Simulation summary

Crystal, Symmetry, System, Functional, Result, lab value
L21 FeCo2Ga, -, biaxially strained by +0.8% in the (001) plane, PBEsol, calculated VBM–CBM gap 0.00 eV, "unstrained FeCo2Ga (Fm-3m): band gap 0 eV (metallic, no gap)"
MgSnBr6, R-3, biaxially strained by -1.5% in the (0001) plane, r²SCAN+D3(BJ), mean atomic volume 27.5 Å³/atom, -
barium zinc oxysulfide, P3m1, -, MACE-MPA-0 (machine-learned potential), mean atomic volume 22.1 Å³/atom, "BaZnOS (Cmcm): volume 19.47 Å³/atom (240 K, diffraction)"
VFeSb, P63/mmc, -, PBEsol+SOC, density of states within about 0.2 eV of the Fermi energy 1.396 states/eV per atom; magnitude of the largest atomic orbital magnetic moment 0.011 Bohr magnetons, -